First-principles data

| formula | space group | case | method | remark | result | measured |
|---|---|---|---|---|---|---|
| CoSn | Pm-3m | - | vdW-DF-cx | - | volume per atom 15 Å3/atom | - |
| Ca₃TaO₆ | No. 12 | (100) in-plane biaxial strain of +1.5% | MS-PBEl | - | DOS within ~0.2 eV of EF 0.891 states/eV per atom | - |
| MgCu₂SiSSe₃ | No. 1 | P1 ordering, 50% unlike pairs | PBEsol | - | hole effective mass (harmonic mean over directions) 0.362 m_0; VRH shear modulus G 25.06 GPa; polycrystalline Young's modulus (Hill) 67.20 GPa; highest Gamma-point phonon wavenumber of the calculated cell 468.0 cm⁻¹; E_rel (reference: Cm ordering, 67% unlike pairs) 16.77 meV per atom; Voigt-Reuss-Hill Poisson ratio ν_VRH 0.341 | - |
| C₁₄H₁₆Cu₂N₈S₄ | No. 2 | P = 1.5 GPa | MN15 | - | maximum local spin moment 0.497 μB | - |
| LaLi₅ | No. 216 | - | HSE06 | doubtful: the average over energy may be far from the value at the Fermi level itself, and can even change the other way | DOS within ~0.2 eV of EF 0.449 states/eV per atom | - |
| orthorhombic lead monoxide | - | +1.6% [001] uniaxial strain | rev-vdW-DF2 | - | electron effective mass 0.32 m_0 | - |
| Ru₂Co₃Si₁₀ | No. 166 | P = 2.5 GPa | PET-OMat-S (machine-learned potential) | - | volume per atom 14 Å3/atom | - |
| WSTe | No. 10 | - | r2SCAN+rVV10 | - | ΔHf -0.3 eV/atom | - |
| C₂₄H₁₅F₆O₈BiS₈ | No. 2 | - | rVV10 | - | ΔHf -0.5 eV/atom | - |
| SnP₂ | No. 205 | - | rSCAN | - | ΔHf 0.0 eV/atom | - |
| C₃₈H₅₂N₂S₂ | No. 2 | - | rVV10 | doubtful: the cell isn't fully relaxed | calculated minimum direct band gap 1.722 eV | - |
| Pt2Cu7 | Immm | - | HSE06 | - | volume per atom 13 Å3/atom | - |
| Ca2In | Cmcm | at 3 GPa | r2SCAN | - | volume per atom 29 Å3/atom | Ca2In (Pnma) at ambient pressure: volume 32.53 Å³/atom (diffraction) |
| YAuOSe | No. 67 | - | HSE06 | - | ΔHf -2.1 eV/atom | - |
| SrCa3Pt2Pd | R3m | R3m order with 25% unlike pairs | PBEsol | - | ΔHf -0.7 eV/atom | - |
| ZnV2O4 | I41/amd | +3% biaxial strain in the (001) plane, other dimensions held | PBEsol | - | ⟨dNN⟩ 2.002 angstrom; shortest bond length from V to its first coordination sphere 2.032 angstrom; longest V–X distance (X = first-shell neighbor) 2.038 angstrom | - |